MnFe2Ga3 (Cmmm)
functional: TM
magnetic moment: 1.02 Bohr magnetons per atom

Be2Si2P3Sb (C2)
functional: r2SCAN meta-GGA
D_calc: 3.256 g cm⁻³
mean nearest-neighbour distance: 2.229 Å
lattice parameter a: 11.74 Å
unit cell dimension b: 5.286 Å
c lattice constant: 5.297 Å
interaxial angle β in the conventional cell: 116.3 °

PNO2Cl6 (C2/m)
functional: rev-vdW-DF2
remark: doubtful
calculated E_g: 0.72 eV

Mn-Ta compound Mn5Ta (P-62m)
functional: WC
magnetic moment: 2.60 Bohr magnetons per atom

NbMoSe4 (Pmmn)
functional: r2SCAN+D3(BJ)
cell volume per atom: 21.2 Å³/atom

Rh4Zn3P (rhodium zinc phosphide) (I4/mmm)
functional: r2SCAN meta-GGA
cell volume per atom: 13.0 Å³/atom

Hf2MnS4 (hafnium manganese sulfide) (C2/m)
functional: mTASK
average DOS within approximately ±0.2 eV of the Fermi level: 0.284 states/eV per atom
spin polarisation in the vicinity of the Fermi level: -2.71 %
highest spin magnetic moment among all atomic sites: 4.386 μ_B

Mo-Mn-Ga compound MoMn2Ga (Fm-3m)
functional: r2SCAN meta-GGA
remark: doubtful
lattice parameter a: 6.127 Å
D_calc: 7.957 g cm⁻³
mean nearest-neighbour distance: 2.653 Å

Zr-Mn-Pd compound ZrMn3Pd12 (P4/mmm)
functional: SevenNet-0 (machine-learned potential)
ΔE_f: -0.37 eV/atom

Zr-Ir-Pt compound ZrIr2Pt (P4/mmm)
functional: GGA-PBEsol
B_0: 285 GPa

H4GeNCl3 (R3)
functional: r2SCAN meta-GGA
remark: doubtful: it includes the strain energy of another functional's geometry
ΔE_f: -0.74 eV/atom

Nb5Pb (Cmmm), +2.4% shear strain between [001] and [100]
functional: r2SCAN meta-GGA
mean nearest-neighbour distance: 2.836 Å
minimum first-shell coordination distance d_min of Pb: 2.886 Å
maximum distance from Pb to its first-shell neighbors: 3.498 Å

Ir-Co compound Ir3Co (Imm2), parallel spins
functional: HSE06 hybrid DFT
average DOS within approximately ±0.4 eV of the Fermi level: 0.464 states/eV per atom
spin polarisation in the vicinity of the Fermi level: -6.81 %
highest spin magnetic moment among all atomic sites: 2.413 μ_B

In3Cu2Co2Sb3 (indium copper cobalt antimonide) (P3m1)
functional: optPBE-vdW
cell volume per atom: 20.5 Å³/atom

V2RuNi3 (P4/mmm)
functional: HSE06 hybrid DFT
cell volume per atom: 11.7 Å³/atom

Li2CdPbO4 (P2/m)
functional: GGA-PBEsol
remark: doubtful: it relaxed to a cell whose proportions differ from the given one's by over 8%
ΔE_f: -1.38 eV/atom

Fe-Rh-In compound FeRh2In (P4/mmm), parallel spins
functional: r2SCAN meta-GGA
average DOS within approximately ±0.4 eV of the Fermi level: 0.556 states/eV per atom
spin polarisation in the vicinity of the Fermi level: -50.79 %
highest spin magnetic moment among all atomic sites: 3.405 μ_B

LaNi3PtIn6 (Amm2)
functional: SevenNet-0 (machine-learned potential)
cell volume per atom: 19.8 Å³/atom

UAsSe (P4/nmm)
functional: PET-OMat-S (machine-learned potential)
cell volume per atom: 22.0 Å³/atom
observed: volume = 22.11 Å³/atom (diffraction)

Ti2W2SSe7 (P3m1)
functional: vdW-DF2
remark: doubtful: it includes the strain energy of another functional's geometry
ΔE_f: -0.65 eV/atom

Ir-Rh-Zn-Ga compound IrRhZnGa (F-43m)
functional: DFT-LDA
remark: without LO-TO splitting
highest-frequency Γ mode without LO–TO splitting: 238 1/cm

Cd4ZnSe3STe (C2), C2-type order, 50% pairs of dissimilar atoms
functional: r2SCAN meta-GGA
electron effective mass m*: 0.10 mₑ

Ti-Ag-Zn compound TiAgZn6 (P4/mmm)
functional: PET-MAD-S 1.6 (machine-learned potential)
min. optical phonon freq. at Γ (imag. as negative): 93.91 1/cm

Hf2FeCo2 (Immm)
functional: GGA-PBEsol
magnetic moment: 0.50 Bohr magnetons per atom